r²SCAN0 gives chalcopyrite CdSiAs₂ a calculated smallest direct band-gap energy Eg,dir of 2.44 eV. As measured, it has a band gap of 1.55 eV (chalcopyrite, 298 K, direct).
PBEsol gives Sr₂ZnSn₂OS₆ (P4̄2₁m) an average volume per atom of 24.2 Å^3/atom.
r²SCAN predicts that CaMn2O4 (Pbcm) has an average volume per atom of 10.9 Å^3/atom. When it is measured, the volume is 10.84 Å³/atom (280 K, diffraction).
revPBE+D3 gives RhGa₃ (P4₂/mnm) an average volume per atom of 17.0 Å^3/atom. In experiments on RhGa3 (Cmc21), the volume is 15.56 Å³/atom (diffraction).
r²SCANh predicts that MnP-type RhGe has an E_f of -0.65 eV/atom. Measurements on it find a formation enthalpy of -113.8 kJ/mol, or -0.5897 eV/atom (direct synthesis calorimetry).
revPBE predicts that fluorapatite (Ca₅(PO₄)₃F) has an E_f of -2.83 eV/atom. In experiments on Ca5(PO4)3F (P63/m), the formation enthalpy is -13744 kJ/mol for Ca10(PO4)6F2 (fluoroapatite, single crystal, 298 K).
r²SCAN+rVV10 predicts that chalcopyrite AgFeSe₂ has a lattice constant a of 5.900 Å and a length of lattice vector c of 10.847 Å.
vdW-DF3-opt2 predicts that Ca(OH)₂ (P3̄m1) has a bulk modulus B0 of 40 GPa. When Ca(OH)2 (P-3m1) is measured, the bulk modulus is 33 GPa.
r²SCANh gives C15 NbCr2 (Fd-3m) a site-resolved spin magnetic moment of Nb of 0.01 μ_B and a site-resolved spin magnetic moment of Cr of 0.11 μ_B.
r²SCAN predicts that EuZnGeS₄ (Fddd) has a cohesion energy of 3.89 eV/atom.
HSE06+D3 predicts that CaCuP₂O₇ (P2₁/c) has a lattice constant a of 5.182 Å, a unit-cell edge length b of 8.003 Å, a length of lattice vector c of 13.161 Å and a β of 111.87 degrees.
RPBE predicts that cubic BAs (F-43m) has a top Γ-point phonon frequency ν_max with the long-range dipole-dipole (LO-TO) correction of 672 cm-1 and a Γ-point LO phonon wavenumber of 672 cm-1. In the lab, it shows a zone-centre LO phonon of 714 cm⁻¹ (zinc blende, Raman scattering).
SCAN predicts that ZnAs (Pbca) has a lattice constant a of 5.656 Å, a unit-cell edge length b of 7.200 Å and a length of lattice vector c of 7.534 Å. Experimentally, it has a = 5.679, b = 7.277, c = 7.559 Å (powder, X-ray diffraction, on the paper's own axes).
HSE06+D3 predicts that LiCrGe₂O₆ (P2₁/c) has a calculated smallest direct band-gap energy Eg,dir of 4.96 eV.
PBE predicts that Gd₃Ga₅O₁₂ (Ia3̄d) (remark: in its own antiferromagnetic order) has a net spin moment of 0.00 μB/atom.
G0W0 from r²SCAN, plus r²SCAN's shift by spin-orbit coupling gives wurtzite CdS (at the r2SCAN+rVV10 geometry) a calculated smallest direct band-gap energy Eg,dir of 2.47 eV. Measurements on it find a band gap of 2.42 eV (bulk).
r²SCANh gives chiolite Na₅Al₃F₁₄ a calculated smallest direct band-gap energy Eg,dir of 8.96 eV.
MS2 predicts that NaCl-type NaI has an average volume per atom of 33.4 Å^3/atom. When NaI (Fm-3m) is measured, the volume is 33.90 Å³/atom (diffraction).
PBEsol predicts that Eu3In2P4 (Pnnm) has a lattice constant a of 6.370 Å, a unit-cell edge length b of 15.712 Å and a length of lattice vector c of 4.239 Å. In the lab, it shows a = 6.699, b = 16.097, c = 4.271 Å (90 K, diffraction, on the paper's own axes).
BEEF-vdW gives La₃Ni (Pnma) an E_f of -0.20 eV/atom. Experiment gives La3Ni (Pnma) a formation enthalpy of -52.1 kJ/mol.
r²SCAN0 gives η′-Cu₆Sn₅ a lattice constant a of 10.986 Å, a unit-cell edge length b of 7.231 Å, a length of lattice vector c of 9.816 Å and a β of 98.81 degrees. As measured, it has a = 11.022, b = 7.282, c = 9.827 Å (on the paper's own axes).
B3LYP gives calcite-type ZnCO₃ a bulk modulus B0 of 121 GPa. Experimentally, it has a bulk modulus of 124 GPa (compression equation of state).
LDA predicts that tetragonal BiOI (P4/nmm) has an average volume per atom of 23.3 Å^3/atom. Experiment gives it a volume of 24.34 Å³/atom (295 K, diffraction).
r²SCAN predicts that CsSc(SeO₃)₂ (Pnma) has a calculated smallest direct band-gap energy Eg,dir of 4.78 eV. In experiments on it, the optical gap is 5.2 eV (298 K, UV-vis diffuse reflectance).